Relaxed structures from a DFT study of Rh on B's site in BAs (F-43m)

They can include metastable forms and reference structures, such as a clean host or a free molecule. Learned potentials proposed many of the starting structures, and made any amorphous part.

A periodic cell (As64B63Rh, charge -1, atomic moments summing to 0.7 μB), relaxed in r2SCAN with forces of up to 0.11 eV/Å left:
128
Lattice="-9.5689 0 9.5689 0 9.5689 9.5689 -9.5689 9.5689 0" pbc="T T T"
B -2.378 4.75 2.375
B -9.575 7.192 2.398
B -9.536 11.955 2.433
B -7.067 9.555 2.499
As -3.587 3.576 3.584
As -5.979 5.976 3.587
As -8.36 8.37 3.601
As -10.761 10.757 3.595
B -4.785 4.773 4.782
B -11.961 7.179 4.781
B -7.179 7.163 4.795
B -9.564 9.563 4.792
B -4.787 9.561 4.779
B -11.954 11.956 4.788
B -7.17 11.962 4.792
As -5.983 3.573 5.98
As -8.374 5.963 5.986
As -3.589 5.975 5.976
As -10.761 8.367 5.983
As -5.982 8.367 5.979
As -13.153 10.762 5.98
As -8.372 10.765 5.984
As -10.763 13.163 5.982
B -2.505 9.555 7.062
B -7.19 4.749 7.188
B -9.569 7.163 7.179
B -4.797 7.162 7.176
B -11.957 9.565 7.178
B -7.179 9.564 7.177
B -14.348 11.954 7.181
B -9.567 11.965 7.178
B -4.797 11.962 7.165
B -11.953 14.363 7.182
As -8.389 3.535 8.386
As -10.763 5.963 8.372
As -5.99 5.963 8.371
As -13.152 8.367 8.373
As -8.374 8.365 8.372
As -3.603 8.37 8.357
As -15.542 10.755 8.374
As -10.763 10.767 8.372
As -5.986 10.766 8.369
As -13.153 13.163 8.371
As -8.375 13.168 8.372
As -10.758 15.576 8.374
Rh -9.568 0.244 9.55
B -2.44 11.96 9.533
B -9.569 4.757 9.566
B -16.732 7.185 9.554
B -11.957 7.163 9.566
B -7.181 7.164 9.567
B -2.399 7.192 9.572
B -14.344 9.563 9.571
B -9.569 9.565 9.567
B -4.793 9.563 9.561
B -16.707 11.952 9.597
B -11.957 11.965 9.568
B -7.181 11.964 9.564
B -14.343 14.36 9.571
B -9.568 14.369 9.566
As -10.75 3.536 10.746
As -13.149 5.962 10.761
As -8.375 5.962 10.76
As -15.535 8.37 10.773
As -10.764 8.364 10.762
As -5.985 8.368 10.759
As -13.152 10.766 10.763
As -8.374 10.767 10.761
As -3.597 10.758 10.758
As -15.526 13.17 10.765
As -10.762 13.169 10.759
As -5.985 13.164 10.759
As -13.158 15.559 10.756
As -8.376 15.576 10.756
As -10.823 17.931 10.823
As -17.725 10.81 10.988
B -14.34 7.163 11.955
B -9.568 7.163 11.954
B -4.785 7.178 11.96
B -11.959 9.564 11.956
B -7.18 9.565 11.955
B -14.342 11.962 11.966
B -9.571 11.965 11.955
B -4.791 11.956 11.951
B -16.74 14.348 11.963
B -11.957 14.369 11.954
B -7.184 14.363 11.951
B -11.987 19.133 11.985
As -10.764 5.963 13.146
As -8.376 8.368 13.149
As -10.766 10.765 13.149
As -13.15 13.17 13.148
As -8.374 13.163 13.149
As -13.156 8.367 13.153
As -15.5 10.763 13.203
As -5.983 10.763 13.151
As -17.94 13.172 13.179
As -15.55 15.552 13.154
As -10.758 15.558 13.156
As -13.171 17.947 13.168
B -11.958 7.164 14.339
B -7.175 7.179 14.348
B -9.574 9.563 14.343
B -4.783 9.569 14.349
B -11.969 11.961 14.338
B -7.185 11.954 14.346
B -9.574 14.36 14.339
B -19.131 14.359 14.36
B -14.353 14.356 14.351
As -10.775 8.37 15.534
As -13.21 10.761 15.494
As -8.377 10.755 15.542
As -10.767 13.172 15.521
As -17.948 15.557 15.543
As -13.155 15.552 15.546
As -15.532 17.946 15.53
As -15.557 13.168 15.553
B -9.556 7.186 16.732
B -9.601 11.956 16.704
B -11.966 14.348 16.738
B -16.749 14.368 16.746
B -14.351 16.747 16.74
B -16.715 19.129 16.713
As -11.004 10.827 17.712
As -13.185 13.175 17.938
As -15.546 15.557 17.945
As -17.871 17.915 17.873
B -14.365 14.361 19.126

A periodic cell (As64B63Rh, charge +1, atomic moments summing to 0.7 μB), relaxed in r2SCAN:
128
Lattice="-9.5689 0 9.5689 0 9.5689 9.5689 -9.5689 9.5689 0" pbc="T T T"
B -4.789 4.789 0.007
B -7.157 7.158 0.012
B -2.417 0.004 2.413
B 0 2.417 2.417
B -2.391 4.78 2.388
B -9.557 7.142 2.42
B -4.78 7.172 2.391
B -7.123 9.558 2.439
As -3.587 3.585 3.583
As -5.979 5.978 3.586
As -8.372 8.373 3.594
As -10.757 10.759 3.589
B -4.786 0.011 4.785
B -2.389 2.389 4.778
B -9.559 4.787 4.78
B -4.784 4.781 4.781
B -0.009 4.789 4.786
B -11.96 7.177 4.787
B -7.175 7.173 4.783
B -2.394 7.172 4.777
B -9.566 9.567 4.787
B -4.785 9.557 4.781
B -7.175 11.962 4.789
As -5.98 3.585 5.978
As -8.371 5.981 5.98
As -3.588 5.978 5.977
As -10.762 8.372 5.982
As -5.983 8.37 5.979
As -13.152 10.767 5.98
As -8.372 10.764 5.982
As -10.765 13.152 5.978
B -2.444 9.558 7.121
B -7.157 0.013 7.155
B -4.782 2.392 7.173
B -11.961 4.79 7.175
B -7.176 4.782 7.173
B -2.393 4.78 7.17
B -14.351 7.18 7.177
B -9.568 7.175 7.176
B -4.787 7.173 7.171
B -0.015 7.159 7.155
B -11.959 9.569 7.175
B -7.177 9.566 7.175
B -9.569 11.96 7.175
B -4.792 11.962 7.173
B -7.18 14.353 7.178
As -8.374 3.589 8.373
As -10.763 5.98 8.372
As -5.982 5.98 8.368
As -13.153 8.373 8.372
As -8.373 8.371 8.371
As -3.599 8.371 8.369
As -15.539 10.765 8.374
As -10.764 10.765 8.37
As -5.984 10.763 8.37
As -13.155 13.155 8.369
As -8.374 13.155 8.372
As -10.766 15.539 8.37
Rh -9.595 0.065 9.593
B -7.136 2.426 9.562
B -9.567 4.784 9.566
B -4.782 4.786 9.557
B -2.425 7.141 9.555
B -11.959 7.175 9.567
B -7.177 7.174 9.565
B -14.346 9.569 9.567
B -9.568 9.568 9.566
B -4.79 9.566 9.564
B -11.959 11.961 9.565
B -7.177 11.96 9.566
B -2.422 11.986 9.568
B -9.57 14.349 9.566
As -10.76 3.588 10.757
As -13.154 5.98 10.763
As -8.373 5.982 10.762
As -15.536 8.373 10.764
As -10.764 8.371 10.762
As -5.985 8.371 10.761
As -13.151 10.765 10.762
As -8.372 10.764 10.762
As -3.595 10.759 10.756
As -15.523 13.182 10.77
As -10.764 13.154 10.763
As -5.981 13.153 10.762
As -13.177 15.529 10.768
As -8.373 15.537 10.763
As -17.767 10.888 10.911
As -10.885 17.797 10.879
B -7.176 4.79 11.959
B -9.57 7.175 11.957
B -4.789 7.177 11.957
B -11.959 9.567 11.957
B -7.177 9.569 11.958
B -14.346 11.962 11.959
B -9.567 11.96 11.958
B -4.783 11.959 11.957
B -7.173 14.349 11.96
B -11.96 14.351 11.957
As -10.766 5.979 13.151
As -13.155 8.371 13.152
As -8.374 8.372 13.151
As -15.52 10.772 13.183
As -10.765 10.764 13.15
As -5.982 10.765 13.152
As -17.934 13.178 13.177
As -13.156 13.159 13.154
As -8.372 13.155 13.153
As -10.771 15.531 13.174
As -15.549 15.55 13.157
As -13.176 17.934 13.175
B -7.179 7.179 14.349
B -9.57 9.568 14.344
B -11.962 11.962 14.344
B -7.175 11.961 14.348
B -14.354 14.354 14.352
As -10.768 8.373 15.534
As -13.187 10.772 15.517
As -8.377 10.764 15.536
As -15.552 13.162 15.549
As -10.773 13.181 15.521
As -17.937 15.538 15.536
As -13.159 15.55 15.548
As -15.536 17.936 15.534
B -9.563 11.993 16.705
As -10.918 10.888 17.765
As -17.847 17.845 17.846
As -13.18 13.178 17.932
As -15.538 15.539 17.935

A periodic cell (As27B26Rh, charge +2), relaxed in HSE06:
54
Lattice="-7.1767 0 7.1767 0 7.1767 7.1767 -7.1767 7.1767 0" pbc="T T T"
Rh -7.177 7.176 0.097
B -2.423 0.033 2.41
B -4.78 2.396 2.383
B -0.026 2.427 2.413
B -7.15 4.748 2.413
B -4.752 7.142 2.411
As -3.587 3.588 3.577
As -5.987 5.983 3.59
As -8.366 8.369 3.59
B -4.78 0.035 4.767
B -7.146 2.395 4.767
B -2.391 2.393 4.773
B -9.567 4.782 4.79
B -4.784 4.784 4.773
B -0.029 4.781 4.768
B -2.394 7.141 4.767
B -7.176 7.176 4.781
B -4.785 9.57 4.791
As -5.986 3.605 5.969
As -8.37 5.983 5.972
As -3.606 5.986 5.969
As -10.745 8.367 5.969
As -5.982 8.369 5.972
As -8.366 10.748 5.969
B -4.754 2.421 7.124
B -2.42 4.755 7.124
B -9.585 2.411 7.174
B -7.177 4.791 7.171
B -9.564 7.173 7.171
B -4.788 7.179 7.171
B -7.175 9.562 7.171
B -4.767 11.942 7.174
As -8.372 3.599 8.354
As -10.754 5.976 8.353
As -5.984 5.986 8.359
As -8.368 8.367 8.359
As -3.598 8.377 8.353
As -10.764 10.764 8.394
As -5.979 10.754 8.354
As -12.992 8.54 8.519
As -8.537 12.988 8.52
B -9.571 4.78 9.56
B -4.796 4.796 9.565
B -7.176 7.176 9.557
B -9.556 9.556 9.565
As -8.37 5.979 10.738
As -5.981 8.373 10.737
As -10.753 8.386 10.773
As -13.146 10.779 10.774
As -8.383 10.75 10.774
As -10.776 13.143 10.773
As -8.473 8.473 13.046
As -13.055 13.056 13.046
As -10.764 10.765 13.152

A periodic cell (As27B26Rh), relaxed in HSE06:
54
Lattice="-7.1767 0 7.1767 0 7.1767 7.1767 -7.1767 7.1767 0" pbc="T T T"
B -2.479 2.483 0.055
B -4.697 4.697 0.055
B -2.382 0.006 2.379
B -4.8 2.378 2.445
B -7.173 4.794 2.378
B -2.375 4.802 2.445
B -4.793 7.172 2.378
As -3.588 3.59 3.61
As -5.984 5.985 3.578
As -8.367 8.37 3.578
B -7.213 2.441 4.792
B -9.565 4.79 4.79
B -4.794 4.796 4.794
B -11.926 7.147 4.797
B -7.176 7.178 4.784
B -2.425 7.208 4.797
B -9.558 9.559 4.794
B -4.787 9.566 4.79
B -7.139 11.913 4.79
As -5.994 3.604 5.982
As -8.369 5.986 5.982
As -3.6 5.995 5.983
As -10.752 8.36 5.983
As -5.983 8.37 5.982
As -8.358 10.751 5.981
B -4.784 2.395 7.148
B -2.391 4.784 7.148
B -7.181 4.796 7.195
B -9.561 7.172 7.195
B -4.791 7.183 7.195
B -7.171 9.56 7.194
As -8.379 3.61 8.39
As -10.746 5.972 8.39
As -5.985 5.989 8.388
As -13.132 8.4 8.386
As -8.367 8.367 8.388
As -3.606 8.383 8.391
As -5.973 10.746 8.39
As -10.764 10.766 8.364
As -8.396 13.131 8.387
B -7.178 2.384 9.554
B -7.176 7.178 9.604
B -9.571 9.575 9.569
B -11.957 11.958 9.568
As -10.782 8.376 10.748
As -13.154 10.74 10.741
As -8.374 10.792 10.742
As -10.748 13.156 10.748
As -8.35 5.997 10.822
As -6.002 8.358 10.822
As -8.615 8.634 13.116
As -12.917 12.899 13.116
As -10.765 10.767 13.157
Rh -7.177 7.177 14.029

A periodic cell (As27B26Rh, charge -1, net moment 1 μB), relaxed in HSE06 with forces of up to 0.18 eV/Å left:
54
Lattice="-7.1767 0 7.1767 0 7.1767 7.1767 -7.1767 7.1767 0" pbc="T T T"
B -2.448 2.454 0.023
B -4.727 4.725 0.023
B -4.794 2.381 2.42
B -7.178 4.795 2.399
B -2.381 4.798 2.42
B -9.554 7.176 2.398
B -4.798 7.179 2.398
B -7.174 9.56 2.399
As -3.588 3.59 3.603
As -5.981 5.981 3.592
As -8.371 8.374 3.592
B -7.21 2.438 4.772
B -9.57 4.784 4.795
B -4.786 4.789 4.808
B -7.176 7.178 4.797
B -9.566 9.566 4.808
B -4.782 9.572 4.795
As -5.994 3.588 5.984
As -8.374 5.981 5.986
As -3.583 5.996 5.986
As -10.769 8.36 5.985
As -5.978 8.374 5.986
As -8.358 10.767 5.984
B -4.803 2.377 7.176
B -7.18 4.787 7.195
B -9.569 7.173 7.196
B -4.783 7.183 7.196
B -7.172 9.569 7.195
B -9.549 11.978 7.176
As -8.378 3.588 8.383
As -10.77 5.975 8.382
As -5.981 5.984 8.385
As -13.159 8.38 8.422
As -8.371 8.371 8.385
As -3.583 8.38 8.382
As -10.764 10.766 8.364
As -5.974 10.767 8.383
As -8.37 13.152 8.422
B -7.176 7.178 9.597
B -9.571 9.574 9.577
B -11.957 11.958 9.577
As -10.784 8.369 10.748
As -13.163 10.744 10.746
As -8.366 10.789 10.746
As -10.745 13.163 10.748
As -8.362 5.99 10.803
As -5.99 8.365 10.803
B -14.319 11.918 11.948
B -9.605 7.211 11.951
B -11.923 14.321 11.951
As -8.588 8.605 13.057
As -12.941 12.927 13.057
As -10.764 10.766 13.177
Rh -7.176 7.178 14.083

A periodic cell (As27B26Rh, charge +1, net moment 1 μB), relaxed in HSE06:
54
Lattice="-7.1767 0 7.1767 0 7.1767 7.1767 -7.1767 7.1767 0" pbc="T T T"
B -2.441 2.442 0.016
B -4.737 4.735 0.016
B -2.41 0.02 2.4
B -4.791 2.388 2.41
B -0.015 2.411 2.4
B -7.163 4.765 2.401
B -2.387 4.789 2.411
B -4.769 7.156 2.4
As -3.589 3.588 3.59
As -5.987 5.983 3.583
As -8.368 8.37 3.583
B -7.18 2.417 4.776
B -9.568 4.786 4.791
B -4.789 4.788 4.782
B -11.943 7.182 4.779
B -7.177 7.177 4.783
B -2.412 7.172 4.78
B -9.565 9.566 4.782
B -4.787 9.568 4.791
B -7.175 11.936 4.777
As -5.991 3.604 5.974
As -8.371 5.984 5.975
As -3.604 5.989 5.975
As -10.75 8.364 5.974
As -5.984 8.37 5.975
As -8.363 10.75 5.974
B -4.772 2.406 7.137
B -2.407 4.77 7.138
B -7.18 4.793 7.182
B -9.563 7.173 7.182
B -4.792 7.18 7.182
B -7.175 9.561 7.182
As -8.378 3.603 8.367
As -10.752 5.974 8.367
As -5.986 5.987 8.371
As -8.369 8.367 8.371
As -3.603 8.38 8.367
As -10.766 10.764 8.379
As -5.977 10.751 8.367
As -13.053 8.479 8.474
As -8.479 13.05 8.474
B -4.791 4.789 9.567
B -7.177 7.177 9.58
B -9.564 9.564 9.567
As -8.363 5.987 10.776
As -10.766 8.379 10.761
As -5.991 8.367 10.775
As -13.154 10.762 10.759
As -8.378 10.768 10.759
As -10.766 13.151 10.761
As -8.543 8.55 13.07
As -12.988 12.981 13.07
As -10.766 10.765 13.157
Rh -7.178 7.176 14.283

A periodic cell (As27B26Rh, charge -2), relaxed in HSE06 with forces of up to 0.31 eV/Å left:
54
Lattice="-7.1767 0 7.1767 0 7.1767 7.1767 -7.1767 7.1767 0" pbc="T T T"
B -7.171 4.803 2.415
B -9.544 7.179 2.41
B -4.793 7.192 2.409
B -7.166 9.571 2.414
As -3.58 3.599 3.586
As -5.971 5.99 3.598
As -8.366 8.384 3.597
B -9.565 4.789 4.789
B -4.773 4.793 4.811
B -7.169 7.187 4.803
B -9.565 9.58 4.811
As -5.986 3.581 5.977
As -8.371 5.987 5.984
As -3.559 6.005 5.979
As -10.779 8.368 5.979
As -5.966 8.388 5.982
As -8.352 10.792 5.978
B -9.59 2.436 7.164
B -7.171 4.788 7.187
B -9.571 7.184 7.188
B -4.766 7.192 7.186
B -11.991 9.546 7.195
B -7.165 9.586 7.185
B -9.525 12.003 7.195
As -8.367 3.577 8.368
As -10.785 5.988 8.366
As -5.971 5.993 8.372
As -8.364 8.383 8.373
As -3.552 8.384 8.369
As -10.758 10.774 8.354
As -5.971 10.796 8.37
As -13.178 8.37 8.458
As -8.336 13.179 8.457
B -9.554 4.806 9.562
B -7.169 7.187 9.581
B -9.564 9.583 9.571
B -4.783 9.567 9.564
B -11.95 11.968 9.571
As -10.775 8.376 10.741
As -13.157 10.76 10.743
As -8.357 10.79 10.744
As -10.74 13.174 10.742
As -8.365 5.993 10.778
As -5.973 8.381 10.778
B -9.599 7.219 11.921
B -7.198 9.617 11.922
B -14.317 11.931 11.92
B -11.917 14.33 11.922
B -11.948 9.585 11.965
As -8.561 8.592 12.989
As -12.956 12.957 12.989
As -10.757 10.776 13.174
Rh -7.168 7.185 14.093
B -11.926 11.936 14.34

A periodic cell (As27B26Rh), relaxed in HSE06 with forces of up to 0.25 eV/Å left:
54
Lattice="-7.1767 0 7.1767 0 7.1767 7.1767 -7.1767 7.1767 0" pbc="T T T"
B -4.784 2.393 2.391
B -7.165 4.767 2.425
B -9.583 7.191 2.423
B -4.769 7.165 2.423
B -7.187 9.589 2.425
As -3.588 3.59 3.588
As -5.978 5.979 3.602
As -8.374 8.377 3.602
B -9.57 4.783 4.792
B -4.78 4.782 4.802
B -7.176 7.178 4.795
B -9.572 9.573 4.802
B -4.782 9.572 4.792
As -5.991 3.586 5.979
As -8.374 5.981 5.981
As -3.582 5.992 5.98
As -10.77 8.363 5.98
As -5.978 8.375 5.981
As -8.361 10.77 5.979
B -4.793 2.386 7.169
B -7.178 4.785 7.184
B -2.382 4.792 7.169
B -9.571 7.175 7.184
B -4.781 7.181 7.184
B -7.174 9.571 7.184
As -8.373 3.583 8.365
As -10.773 5.979 8.364
As -5.981 5.984 8.369
As -8.371 8.372 8.369
As -3.579 8.377 8.364
As -10.764 10.766 8.376
As -5.979 10.773 8.365
As -13.083 8.453 8.516
As -8.446 13.079 8.516
B -9.568 4.786 9.568
B -4.788 4.789 9.573
B -7.176 7.178 9.572
B -9.564 9.566 9.573
As -8.371 5.981 10.76
As -10.765 8.371 10.762
As -5.981 8.374 10.76
As -13.16 10.765 10.761
As -8.369 10.767 10.761
As -10.764 13.161 10.762
B -9.59 7.181 11.933
B -4.762 7.174 11.934
B -7.182 9.596 11.931
B -14.346 11.936 11.932
As -8.508 8.519 13.025
As -13.021 13.014 13.025
As -10.764 10.766 13.167
Rh -7.176 7.178 14.318
B -9.591 9.597 14.342
B -11.937 11.936 14.342

A periodic cell (As27B26Rh, charge +2), relaxed in DD-RSH-CAM with forces of up to 0.12 eV/Å left:
54
Lattice="-7.1767 0 7.1767 0 7.1767 7.1767 -7.1767 7.1767 0" pbc="T T T"
Rh -7.177 7.176 0.097
B -2.423 0.033 2.41
B -4.78 2.396 2.383
B -0.026 2.427 2.413
B -7.15 4.748 2.413
B -4.752 7.142 2.411
As -3.587 3.588 3.577
As -5.987 5.983 3.59
As -8.366 8.369 3.59
B -4.78 0.035 4.767
B -7.146 2.395 4.767
B -2.391 2.393 4.773
B -9.567 4.782 4.79
B -4.784 4.784 4.773
B -0.029 4.781 4.768
B -2.394 7.141 4.767
B -7.176 7.176 4.781
B -4.785 9.57 4.791
As -5.986 3.605 5.969
As -8.37 5.983 5.972
As -3.606 5.986 5.969
As -10.745 8.367 5.969
As -5.982 8.369 5.972
As -8.366 10.748 5.969
B -4.754 2.421 7.124
B -2.42 4.755 7.124
B -9.585 2.411 7.174
B -7.177 4.791 7.171
B -9.564 7.173 7.171
B -4.788 7.179 7.171
B -7.175 9.562 7.171
B -4.767 11.942 7.174
As -8.372 3.599 8.354
As -10.754 5.976 8.353
As -5.984 5.986 8.359
As -8.368 8.367 8.359
As -3.598 8.377 8.353
As -10.764 10.764 8.394
As -5.979 10.754 8.354
As -12.992 8.54 8.519
As -8.537 12.988 8.52
B -9.571 4.78 9.56
B -4.796 4.796 9.565
B -7.176 7.176 9.557
B -9.556 9.556 9.565
As -8.37 5.979 10.738
As -5.981 8.373 10.737
As -10.753 8.386 10.773
As -13.146 10.779 10.774
As -8.383 10.75 10.774
As -10.776 13.143 10.773
As -8.473 8.473 13.046
As -13.055 13.056 13.046
As -10.764 10.765 13.152

A periodic cell (As27B26Rh), relaxed in DD-RSH-CAM with forces of up to 0.20 eV/Å left:
54
Lattice="-7.1767 0 7.1767 0 7.1767 7.1767 -7.1767 7.1767 0" pbc="T T T"
B -2.48 2.484 0.053
B -4.694 4.694 0.053
B -2.38 0.005 2.377
B -4.799 2.378 2.446
B -2.376 4.801 2.446
B -4.796 7.174 2.377
As -3.588 3.589 3.61
As -5.985 5.986 3.577
As -8.367 8.369 3.577
B -7.216 2.441 4.794
B -9.566 4.789 4.791
B -4.793 4.796 4.794
B -11.928 7.143 4.799
B -7.176 7.178 4.787
B -2.425 7.212 4.8
B -9.559 9.559 4.795
B -4.787 9.566 4.791
B -7.135 11.916 4.794
As -5.995 3.606 5.981
As -8.37 5.985 5.981
As -3.6 5.996 5.982
As -10.752 8.359 5.982
As -5.982 8.371 5.981
As -8.357 10.75 5.981
B -4.787 2.392 7.149
B -2.388 4.787 7.149
B -7.182 4.796 7.196
B -9.56 7.172 7.196
B -4.792 7.184 7.196
B -7.171 9.559 7.196
As -8.382 3.609 8.389
As -10.746 5.971 8.389
As -5.985 5.987 8.387
As -13.14 8.393 8.378
As -8.367 8.367 8.388
As -3.606 8.385 8.389
As -5.971 10.746 8.389
As -10.765 10.766 8.361
As -8.389 13.139 8.378
B -7.177 2.383 9.553
B -7.176 7.178 9.605
B -9.571 9.575 9.569
B -11.957 11.957 9.569
B -7.175 11.973 9.553
As -10.782 8.376 10.746
As -13.156 10.741 10.741
As -8.373 10.792 10.741
As -10.747 13.157 10.746
As -8.351 5.997 10.821
As -6.001 8.359 10.821
As -8.609 8.629 13.127
As -12.918 12.903 13.128
As -10.764 10.766 13.158
Rh -7.177 7.18 14.029

A periodic cell (As27B26Rh, charge -1, net moment 1 μB), relaxed in DD-RSH-CAM with forces of up to 0.28 eV/Å left:
54
Lattice="-7.1767 0 7.1767 0 7.1767 7.1767 -7.1767 7.1767 0" pbc="T T T"
B -2.448 2.454 0.025
B -4.727 4.724 0.025
B -4.795 2.381 2.42
B -7.179 4.798 2.397
B -2.381 4.798 2.42
B -9.552 7.175 2.395
B -4.8 7.181 2.396
B -7.173 9.558 2.397
As -3.588 3.59 3.602
As -5.981 5.982 3.591
As -8.371 8.373 3.591
B -7.21 2.437 4.774
B -9.57 4.784 4.796
B -4.786 4.79 4.807
B -7.176 7.178 4.798
B -9.566 9.566 4.807
B -4.782 9.572 4.796
As -5.994 3.589 5.984
As -8.374 5.981 5.986
As -3.584 5.996 5.985
As -10.768 8.36 5.985
As -5.979 8.374 5.986
As -8.359 10.767 5.984
B -4.803 2.377 7.176
B -7.18 4.787 7.196
B -2.372 4.802 7.176
B -9.569 7.173 7.196
B -4.783 7.183 7.196
B -7.172 9.568 7.196
As -8.377 3.588 8.383
As -10.77 5.976 8.383
As -5.981 5.984 8.386
As -13.164 8.374 8.413
As -8.371 8.371 8.386
As -3.582 8.38 8.383
As -10.764 10.766 8.365
As -5.975 10.768 8.383
As -8.365 13.158 8.413
B -7.176 7.178 9.598
B -9.571 9.574 9.578
B -11.958 11.958 9.578
As -10.784 8.368 10.749
As -13.163 10.744 10.747
As -8.365 10.789 10.747
As -10.745 13.164 10.749
As -8.362 5.99 10.804
As -5.99 8.366 10.804
B -9.605 7.21 11.952
B -14.319 11.919 11.95
B -11.924 14.322 11.952
As -8.588 8.604 13.059
As -12.941 12.928 13.059
As -10.764 10.766 13.177
Rh -7.176 7.178 14.078

A periodic cell (As27B26Rh, charge +1, net moment 1 μB), relaxed in DD-RSH-CAM with forces of up to 0.27 eV/Å left:
54
Lattice="-7.1767 0 7.1767 0 7.1767 7.1767 -7.1767 7.1767 0" pbc="T T T"
B -2.442 2.444 0.018
B -4.735 4.733 0.018
B -2.412 0.021 2.4
B -4.791 2.388 2.411
B -0.017 2.413 2.401
B -7.162 4.763 2.401
B -2.387 4.789 2.413
B -4.766 7.154 2.401
As -3.589 3.588 3.589
As -5.988 5.984 3.583
As -8.368 8.369 3.583
B -7.179 2.418 4.776
B -9.566 4.787 4.792
B -4.789 4.788 4.781
B -11.943 7.183 4.779
B -7.177 7.177 4.782
B -2.413 7.171 4.779
B -9.565 9.566 4.781
B -4.788 9.567 4.793
B -7.175 11.935 4.776
As -5.992 3.606 5.973
As -8.37 5.985 5.975
As -3.606 5.99 5.974
As -10.747 8.364 5.973
As -5.985 8.368 5.975
As -8.362 10.748 5.973
B -4.771 2.407 7.133
B -2.409 4.767 7.135
B -7.18 4.794 7.182
B -9.563 7.173 7.182
B -4.792 7.181 7.182
B -7.175 9.56 7.182
As -8.378 3.606 8.367
As -10.749 5.973 8.367
As -5.988 5.989 8.37
As -8.367 8.364 8.37
As -3.604 8.381 8.367
As -5.977 10.749 8.366
As -10.768 10.763 8.382
As -13.047 8.485 8.479
As -8.484 13.045 8.477
B -4.793 4.791 9.565
B -7.177 7.177 9.581
B -9.562 9.562 9.565
As -8.362 5.987 10.776
As -10.765 8.383 10.762
As -5.991 8.367 10.775
As -13.15 10.762 10.758
As -8.381 10.767 10.759
As -10.767 13.147 10.762
As -8.546 8.553 13.068
As -12.985 12.977 13.069
As -10.765 10.765 13.154
Rh -7.18 7.174 14.29

A periodic cell (As27B26Rh, charge -2), relaxed in DD-RSH-CAM with forces of up to 0.25 eV/Å left:
54
Lattice="-7.1767 0 7.1767 0 7.1767 7.1767 -7.1767 7.1767 0" pbc="T T T"
B -7.173 4.806 2.413
B -9.541 7.177 2.407
B -4.796 7.194 2.407
B -7.164 9.568 2.412
As -3.58 3.599 3.585
As -5.972 5.991 3.596
As -8.365 8.383 3.595
B -9.565 4.79 4.79
B -4.773 4.793 4.81
B -7.169 7.187 4.803
B -9.565 9.58 4.809
As -5.986 3.582 5.977
As -8.37 5.987 5.984
As -3.56 6.004 5.979
As -10.778 8.369 5.979
As -5.966 8.387 5.982
As -8.353 10.792 5.977
B -9.591 2.437 7.168
B -11.925 4.758 7.168
B -7.171 4.788 7.188
B -9.571 7.184 7.189
B -4.766 7.192 7.187
B -11.992 9.545 7.194
B -7.165 9.586 7.186
B -9.524 12.004 7.195
As -8.366 3.576 8.37
As -10.785 5.988 8.368
As -5.972 5.993 8.373
As -13.185 8.362 8.447
As -8.364 8.383 8.373
As -3.552 8.384 8.37
As -10.758 10.774 8.355
As -5.971 10.796 8.372
As -8.328 13.187 8.446
B -9.553 4.807 9.563
B -7.169 7.187 9.584
B -9.564 9.582 9.573
B -4.784 9.566 9.565
B -11.95 11.968 9.573
As -10.774 8.376 10.742
As -13.157 10.761 10.745
As -8.357 10.789 10.746
As -10.74 13.174 10.743
As -8.366 5.992 10.779
As -5.972 8.382 10.78
B -9.598 7.218 11.923
B -7.198 9.616 11.924
B -14.317 11.932 11.923
B -11.918 14.331 11.924
B -11.948 9.585 11.966
As -8.563 8.594 12.992
As -12.953 12.954 12.992
As -10.757 10.776 13.174
Rh -7.168 7.185 14.081

A periodic cell (As27B26Rh, net moment 2 μB), relaxed in DD-RSH-CAM with forces of up to 0.31 eV/Å left:
54
Lattice="-7.1767 0 7.1767 0 7.1767 7.1767 -7.1767 7.1767 0" pbc="T T T"
B -4.784 2.393 2.391
B -7.165 4.768 2.424
B -9.582 7.191 2.422
B -4.77 7.165 2.422
B -7.187 9.588 2.423
As -3.588 3.59 3.587
As -5.978 5.979 3.601
As -8.373 8.376 3.601
B -9.571 4.783 4.792
B -4.78 4.782 4.801
B -7.176 7.178 4.796
B -9.572 9.573 4.801
B -4.782 9.573 4.792
As -5.992 3.586 5.978
As -8.374 5.981 5.981
As -3.583 5.992 5.979
As -10.769 8.363 5.979
As -5.978 8.375 5.981
As -8.36 10.77 5.978
B -4.793 2.386 7.168
B -7.178 4.785 7.184
B -2.382 4.793 7.168
B -9.571 7.175 7.184
B -4.781 7.181 7.184
B -7.174 9.571 7.184
As -8.373 3.582 8.364
As -10.774 5.979 8.363
As -5.981 5.984 8.369
As -8.371 8.372 8.369
As -3.578 8.377 8.363
As -10.764 10.766 8.377
As -5.979 10.773 8.364
As -13.085 8.451 8.511
As -8.444 13.081 8.511
B -9.568 4.786 9.567
B -4.788 4.789 9.574
B -7.176 7.178 9.572
B -9.564 9.566 9.574
As -8.371 5.981 10.76
As -10.764 8.37 10.762
As -5.981 8.374 10.76
As -13.161 10.765 10.762
As -8.368 10.767 10.762
As -10.765 13.162 10.762
B -9.589 7.181 11.934
B -4.763 7.175 11.935
B -7.182 9.594 11.933
B -14.346 11.938 11.933
As -8.503 8.513 13.029
As -13.026 13.019 13.029
As -10.764 10.766 13.168
Rh -7.176 7.178 14.325
B -9.589 9.595 14.341
B -11.939 11.937 14.341
